DFT results

Compound & Symmetry & Case & Theory & Volume per atom [Å^3/atom] & observed \\
\hline
Os$_2$YLaGe$_2$Si$_4$ & No. 38 & - & DFT-PBEsol & 18.0 & - \\
stannite HgCu$_2$SiTe$_4$ & No. 121 & - & DFT-PBEsol & 27.3 & - \\
LaSCl & No. 62 & - & DFT-HSE06 & 23.8 & LaSCl (Pbcm): volume 28.01 Å³/atom (diffraction) \\
ordered CdS0.25Se0.25Te0.5 & R-3m, no. 166 & at 1.5 GPa & DFT-r2SCAN & 24.2 & - \\
MnRb$_2$I$_5$Br & No. 107 & - & MS-PBEl & 44.1 & - \\
WNi2 & Immm & - & vdW-DF-cx & 12.1 & - \\
zinc-blende ZnSe & No. 216 & - & DFT (LDA) & 21.5 & volume 22.76 Å³/atom (diffraction) \\
Ge13C & I-4m2 & - & PET-OMat-S (machine-learned potential) & 22.0 & - \\